{"formula": "ScIrGa2", "case": "(110) film, about 8 Å thick (on the ordered crystal's own axes), with Mg for the outermost Sc", "xc": "HSE06", "calculated band gap [eV]": 0.00}
{"formula": "tetragonal Ru2AlSi", "sg": "P4/mmm", "xc": "LDA", "calculated band gap [eV]": 0.00}
{"formula": "Co2PtNi2", "case": "(001) film, about 8 Å thick ({110} on the underlying tetragonal axes), with Fe for the outermost Co", "xc": "PBEsol+DMFT", "calculated band gap [eV]": 0.00}
{"formula": "orthorhombic Sc5HfZn6(010) surface", "sg": "Cmmm", "case": "film thickness 14.0 Å", "xc": "r2SCAN", "calculated band gap [eV]": 0.00}
{"formula": "monoclinic CaC2N2S2", "sg": "C2/c", "xc": "HSE06", "calculated band gap [eV]": 4.59}
{"formula": "hexagonal Ba2Zn2SiSn(11-20) surface", "sg": "P-6m2", "case": "film thickness 9.0 Å", "xc": "HISS", "calculated band gap [eV]": 0.56}
{"formula": "face-centered cubic platinum(311) surface", "case": "film thickness 3.5 Å", "xc": "LDA", "calculated band gap [eV]": 0.00, "measured": "bulk Pt (Fm-3m): band gap = 0 eV (a metal, no gap)"}
{"formula": "Fe6BGe2", "sg": "P-62m", "xc": "HSE06", "calculated band gap [eV]": 0.00}
{"formula": "orthorhombic MnNi5(010) surface", "sg": "Cmmm", "case": "film thickness 15.7 Å", "xc": "HSE06", "calculated band gap [eV]": 0.00}
{"formula": "orthorhombic Rb3NbSe2Te2", "sg": "Fmm2", "xc": "HISS", "calculated band gap [eV]": 2.43}
{"formula": "Sc8Cd3Ag", "sg": "C2/m", "xc": "r2SCAN-L", "calculated band gap [eV]": 0.00}
{"formula": "Ca2AgAu3Ge2S8", "sg": "P2", "xc": "SCAN+rVV10", "calculated band gap [eV]": 1.13}
{"formula": "rhombohedral Ba2NiCu(11-20) surface", "sg": "R3m", "case": "film thickness 4.3 Å", "xc": "LDA", "calculated band gap [eV]": 0.00}
{"formula": "tetragonal ScHf2Si2", "sg": "P4/mbm", "xc": "HSE06", "calculated band gap [eV]": 0.00}
{"formula": "orthorhombic NiPdGe2", "sg": "Pmn21", "xc": "HSE06", "calculated band gap [eV]": 0.00}
{"formula": "LiFeHf2O6", "sg": "R3", "xc": "HSE06", "calculated band gap [eV]": 3.90}